First-principles data

Calculations on Zr10RhSb5 (I422) with the bands' velocities (r2SCAN, with PBEsol's spin-orbit correction) yield a plasma energy ħω_p calculated with r2SCAN, including any SOC shift of 2.06 eV.
Calculations on BiIn2Mg (P4/mmm) with r2SCAN+rVV10 yield a ρ_calc of 7.34 g/cm³, an energy relative to the most stable decomposition products of 92 meV per atom, a cohesive energy per atom of 2.46 eV per atom and a DOS(EF) of 0.36 per eV per atom.
With HSE06, we obtain for AlCOSc (P63mc) a theoretical bandgap of 2.18 eV.
With r2SCAN, we obtain for GaS4Sc5(3 1 0) surface (I4/m) a work function φ of 3.26 eV.
Calculations on SrLaMgSbO6 (Pc) with r2SCAN yield an atomic volume of 12.7 A^3/atom.
Calculations on X2-yttrium oxyorthosilicate (C2/c) with Boltzmann equation in r2SCAN yield a wave-like tunneling fraction of the lattice thermal conductivity at 300 K from the Boltzmann transport equation with r2SCAN of 13.00 %, a κL,max/κL,min at 300 K (r2SCAN, BTE) of 1.10, a lattice thermal conductivity along the least conductive direction at 300 K (BTE, r2SCAN) of 3.59 W/m·K, an average relative linewidth ⟨Γ/ω⟩ at 300 K from the r2SCAN phonon Boltzmann equation of 1.80 %, a direction-averaged lattice contribution to the thermal conductivity at 300 K from Boltzmann transport theory at the r2SCAN level of 3.75 W/m·K and a r²SCAN κl,avg at T = 300 K and grain size d = 20 nm of 1.92 W/m·K. In the lab, it shows a thermal conductivity of 3.5 W/(m K) (polycrystal, 295 K, approximate measured value quoted from Tian 2016).
With r2SCAN, we obtain for NO3Ti4 (Pm-3m) a polarised reflectance contrast ΔR at 555 nm of 0 points.
Calculations on Nb2VC2 (R-3m) with r2SCAN yield a B0 of 247 GPa.